- YPt3P in P4mm: HSEsol average volume per atom 16.8 Å3/atom
- CsKRbBiF6 in R3: PBEsol (remark: doubtful: the cell and its end members may not have kept one structure) energy of mixing ΔE$_{mix}$ (reference states: CsRb$_2$BiF$_6$ and CsK$_2$BiF$_6$, both in space group R3) -5.190 meV atom⁻¹
- MgHg5Se4Te2 in P3m1, -1% biaxial strain in the (0001) plane: r2SCAN (remark: without LO-TO splitting) maximum zone-center phonon frequency (no LO-TO splitting) 252 cm⁻¹
- Mg2Pb4Se5Te in P3m1: PET-OMat-S (machine-learned potential) (remark: without LO-TO splitting) maximum zone-center phonon frequency (no LO-TO splitting) 251 cm⁻¹
- triclinic Po$_3$SeS$_5$ in P1: PET-MAD-S 1.6+D3(BJ) (machine-learned potential) ΔH$_f$ -0.05 eV atom⁻¹
- cubic ZnAuPdSc in F$\bar{4}$3m: PBEsol ΔH$_f$ -0.70 eV atom⁻¹
- Sn2Ge4SiC in Fmm2: r2SCAN density of states N(E) averaged over approximately E$_F$ ± 0.2 eV 0.028 states/eV per atom
- monoclinic Ag$_2$CO$_3$, under 4 GPa pressure: PBEsol average volume per atom 11.5 Å3/atom; vs expt.: Ag2CO3 (P21/m) at ambient pressure: volume = 12.57 Å³/atom (diffraction)
- trigonal CsGeSbI$_6$ in P312: vdW-DF2 (remark: doubtful: it relaxed to a cell whose proportions differ from the given one's by over 8%) m$_e$* 0.85 m_0
- tetragonal Sn$_4$PbSeTe$_4$ in I4/mmm: HSE06 ΔH$_f$ -0.33 eV atom⁻¹
- monoclinic RaS$_2$ in C2/c: TASK (remark: doubtful) m$_e$* 0.57 m_0
- rhombohedral SnS$_2$ in R$\bar{3}$m: r²SCANh calculated lowest direct band-gap energy E$_{dir}$ 2.174 eV; vs expt.: SnS2 (CdI2 type (C6), P-3m1): smallest direct gap = 2.88 eV (direct transition, optical absorption)